Computed values

| compound | space group | method | volume [Å³ per atom] | observed |
|---|---|---|---|---|
| Hf3IrAu2Al3 | P-62m | r2SCAN | 17.7 | - |
| FeCo8 | C2/m | EAM (force field) | 11.2 | - |
| LaRhGe | C2/m | PET-OMat-S (machine-learned potential) | 22.5 | - |
| AuAl | P4/nmm | WC | 16.7 | - |
| ScAgZrS4 | Imma | r2SCAN | 22.1 | - |
| NbAu | P4/mmm | PBEsol | 16.9 | - |
| RbLiCdTe2 | I-4m2 | PET-OMat-S (machine-learned potential) | 33.6 | - |
| Rh3Ag4 | I4/mmm | PBEsol | 15.3 | - |
| Ta2V2Si4As3P | I4mm | HSE06 | 14.7 | - |
| BaGaAl | P-6m2 | r2SCAN | 30.0 | - |
| Hf2Nb7C6 | P1 | PBEsol | 13.0 | - |
| Hf2ZrTiPd4Ge8 | I4mm | SevenNet-0 (machine-learned potential) | 17.2 | - |
| RuWO5 | Amm2 | r2SCAN | 12.8 | - |
| C15 YbIr2 | - | r²SCAN-L | 17.7 | volume 17.42 Å³/atom (diffraction) |
| CsO4Br | I41/amd | PBEsol | 20.0 | volume 20.42 Å³/atom (diffraction) |
| Sn4GeC3 | Cm | PET-OMAD-S (machine-learned potential) | 18.7 | - |